Task: estimate the DFT-PBE result for monoclinic CIn2Te (space group Cm).
Answer: volume per atom 25.4 Å³ per atom

Q: What does PET-MAD-S 1.6+D3(BJ) (machine-learned potential) give for rhombohedral BiSSbTe2 (space group R3m)?
A: The volume per atom is 30.6 Å³ per atom.

Q: What does DFT-PBE give for cubic Fe3Si (triiron silicide) (space group Fm-3m)?
A: The volume per atom is 11.0 Å³ per atom.
Experimentally, Fe3Si (Fm-3m) has a volume of 11.34 Å³/atom (diffraction).

Task: estimate the PET-OMAD-S+D3(BJ) (machine-learned potential) result for hexagonal ClMg2P (space group P-6m2).
Answer: volume per atom 21.6 Å³ per atom